Calculated properties

Calculations on monoclinic Cs2Rb2TeSe [C2/c] (Imma order) with r²SCAN yield a lattice constant a of 12.05 Å, a lattice constant b of 16.94 Å, a lattice constant c of 8.510 Å, a density of 3.476 g/cm³ and a mean distance to the nearest neighbour of 3.614 Å. With r²SCAN, we obtain for tetragonal NbAl8 [I4/mmm] a lattice constant a of 8.718 Å, a lattice constant c of 3.805 Å, a density of 3.546 g/cm³ and a mean distance to the nearest neighbour of 2.784 Å. With r²SCAN, we obtain for monoclinic La2SiO5 [C2/c] (-3% biaxial strain in the (001) plane) a lattice constant a of 11.09 Å, a lattice constant b of 11.50 Å, a lattice constant c of 11.86 Å, a density of 5.151 g/cm³, a mean distance to the nearest neighbour of 1.891 Å and a shortest distance from Si to its first shell of neighbours of 1.617 Å. Calculations on HfTiAu8Zn6 [Cmmm] (+1.2% uniaxial strain along [100]) with r²SCAN yield a lattice constant a of 6.867 Å, a lattice constant b of 13.12 Å, a lattice constant c of 5.795 Å, a density of 13.96 g/cm³, a mean distance to the nearest neighbour of 2.744 Å and a shortest distance from Au to its first shell of neighbours of 2.715 Å. In the lab, LaVO4 (I41/amd) shows a = 7.458, c = 6.542 Å (X-ray diffraction). Calculations on t-LaVO4 with r²SCAN yield a lattice constant a of 7.462 Å, a lattice constant c of 6.550 Å, a density of 4.623 g/cm³, a mean distance to the nearest neighbour of 1.841 Å, a shortest distance from O to its first shell of neighbours of 1.716 Å and a longest distance from O to its first shell of neighbours of 1.716 Å. With r²SCAN, we obtain for orthorhombic CoFeBi2O8 [Cmmm] (at 3 GPa) a lattice constant a of 6.476 Å, a lattice constant b of 6.489 Å, a lattice constant c of 6.544 Å, a density of 7.980 g/cm³, a mean distance to the nearest neighbour of 1.918 Å and a shortest distance from Co to its first shell of neighbours of 1.861 Å. Calculations on orthorhombic AgSbSe [Pnma] (+0.8% uniaxial strain along [001]) with HSE yield a lattice constant a of 12.89 Å, a lattice constant b of 4.312 Å, a lattice constant c of 6.429 Å, a density of 5.735 g/cm³, a mean distance to the nearest neighbour of 2.587 Å and a shortest distance from Sb to its first shell of neighbours of 2.552 Å. As measured, C12H11Cl3CoN6 (P-1) has a = 6.717, b = 9.674, c = 12.513 Å (single crystal, 100 K, single-crystal X-ray diffraction, on the paper's own axes). Calculations on triclinic C12H11Cl3CoN6 [P-1] (at 3 GPa) with r2SCAN+D3(BJ) yield a lattice constant a of 6.170 Å, a lattice constant b of 9.524 Å, a lattice constant c of 11.81 Å, a density of 2.020 g/cm³, a mean distance to the nearest neighbour of 1.243 Å and a shortest distance from Cl to its first shell of neighbours of 2.011 Å. Calculations on monoclinic HfSnPt2Se8 [P2/m] (+1.5% biaxial strain in the (001) plane) with r2SCAN+rVV10 yield a lattice constant a of 6.486 Å, a lattice constant b of 3.819 Å, a lattice constant c of 11.67 Å, a density of 7.575 g/cm³, a mean distance to the nearest neighbour of 2.569 Å and a shortest distance from Sn to its first shell of neighbours of 2.669 Å. With r²SCAN, we obtain for Mg4TiSnO8 [P-1] a lattice constant a of 5.695 Å, a lattice constant b of 6.004 Å, a lattice constant c of 6.004 Å, a density of 3.837 g/cm³, a mean distance to the nearest neighbour of 1.957 Å and a shortest distance from O to its first shell of neighbours of 1.943 Å. In experiments on SrWO4 (I41/a), a = 5.417, c = 11.951 Å (scheelite) and the density is 6.354 g/cm³ (scheelite). Calculations on scheelite SrWO4 [I41/a] with r²SCAN yield a lattice constant a of 5.446 Å, a lattice constant c of 11.94 Å, a density of 6.294 g/cm³, a mean distance to the nearest neighbour of 1.927 Å, a shortest distance from Sr to its first shell of neighbours of 2.580 Å and a longest distance from Sr to its first shell of neighbours of 2.617 Å. Calculations on orthorhombic KNa2MnO3 [Pnma] with PBE+U yield a lattice constant a of 6.464 Å, a lattice constant b of 6.421 Å and a lattice constant c of 10.42 Å. Measurements on AgGaTe2 (chalcopyrite, I-42d) at ambient pressure find a = 6.301, c = 11.96 Å (298 K) and a density of 5.96 g/cm³. Calculations on AgGaTe2 [I-42d] (at 0.5 GPa) with HSE yield a lattice constant a of 6.352 Å, a lattice constant c of 12.10 Å, a density of 5.889 g/cm³, a mean distance to the nearest neighbour of 2.672 Å, a shortest distance from Ag to its first shell of neighbours of 2.785 Å and a longest distance from Ag to its first shell of neighbours of 2.785 Å. With r²SCAN, we obtain for tetragonal Bi2FeAlO6 [P4/mmm] a lattice constant a of 5.413 Å, a lattice constant c of 3.839 Å, a density of 8.810 g/cm³ and a mean distance to the nearest neighbour of 2.045 Å. With GGA-PBEsol, we obtain for Co4Mg3Ge [P4/mmm] (at 10 GPa) a lattice constant a of 2.854 Å, a lattice constant c of 11.72 Å, a density of 6.630 g/cm³, a mean distance to the nearest neighbour of 2.463 Å and a mean distance from the Mg site to its first shell of neighbours of 2.647 Å. Calculations on orthorhombic InGa6As5Sb2 [Imm2] with r²SCAN yield a lattice constant a of 4.141 Å, a lattice constant b of 4.150 Å, a lattice constant c of 41.09 Å, a density of 5.415 g/cm³ and a mean distance to the nearest neighbour of 2.521 Å. With HSE, we obtain for monoclinic Ba2BiTaO6 [C2/m] (-3% uniaxial strain along [010]) a lattice constant a of 10.49 Å, a lattice constant b of 5.856 Å, a lattice constant c of 6.169 Å, a density of 8.160 g/cm³, a mean distance to the nearest neighbour of 2.166 Å and a shortest distance from Ta to its first shell of neighbours of 1.983 Å. Calculations on orthorhombic Pt3Ag5 [Cmmm] with r²SCAN yield a lattice constant a of 7.958 Å, a lattice constant b of 8.331 Å, a lattice constant c of 3.966 Å, a density of 14.21 g/cm³ and a mean distance to the nearest neighbour of 2.795 Å. With rVV10, we obtain for HfNbSnS6 [R3] a lattice constant a of 6.419 Å, a lattice constant c of 17.30 Å, a density of 4.701 g/cm³ and a mean distance to the nearest neighbour of 2.492 Å. With HSE, we obtain for rhombohedral In4AlP4As [R3m] (-2% biaxial strain in the (11-20) plane) a lattice constant a of 4.090 Å, a lattice constant c of 49.75 Å, a density of 4.656 g/cm³, a mean distance to the nearest neighbour of 2.474 Å, a shortest distance from In to its first shell of neighbours of 2.513 Å and a longest distance from In to its first shell of neighbours of 2.594 Å. Calculations on orthorhombic Pb2SnHgTe4 [Cmmm] with r²SCAN yield a lattice constant a of 8.991 Å, a lattice constant b of 12.92 Å, a lattice constant c of 4.504 Å, a density of 7.899 g/cm³ and a mean distance to the nearest neighbour of 3.173 Å. With r2SCAN+D3(BJ), we obtain for monoclinic NbSn2Se6 [C2/m] (at 2 GPa) a lattice constant a of 13.47 Å, a lattice constant b of 3.668 Å, a lattice constant c of 8.931 Å, a density of 6.184 g/cm³, a mean distance to the nearest neighbour of 2.627 Å and a shortest distance from Nb to its first shell of neighbours of 2.586 Å. Calculations on cubic SrPbGe2O6 [Fm-3m] (-0.75% uniaxial strain along [111]) with HSE yield a lattice constant a of 7.623 Å, a density of 8.038 g/cm³, a mean distance to the nearest neighbour of 2.062 Å, a shortest distance from O to its first shell of neighbours of 1.906 Å, a longest distance from O to its first shell of neighbours of 1.906 Å and a mean transverse strain of 0.136 %. Calculations on monoclinic Zr2CoGe2 [C2/m] (at 20 GPa) with r²SCAN yield a lattice constant a of 9.575 Å, a lattice constant b of 3.830 Å, a lattice constant c of 9.278 Å, a density of 8.499 g/cm³, a mean distance to the nearest neighbour of 2.427 Å and a shortest distance from Co to its first shell of neighbours of 2.237 Å.